Simulation summary

| compound | space group | case | method | atomic volume [Å³ per atom] | lab value |
|---|---|---|---|---|---|
| MgCd3Zn3Se7 | R3m, rhombohedral | under biaxial strain of +3% in the (0001) plane | LDA | 26 | - |
| ordered Sn0.875Si0.125 | P3m1, trigonal | under biaxial strain of +0.75% in the (0001) plane | SevenNet-0 (machine-learned potential) | 34 | - |
| zinc-blende cadmium telluride | - | -0.5% uniaxial strain parallel to [001] | GGA-PBE | 36 | unstrained CdTe (F-43m): volume = 34.01 Å³/atom (diffraction) |
| AlB5N6 | P31m, trigonal | - | SevenNet-l3i5 (machine-learned potential) | 7 | - |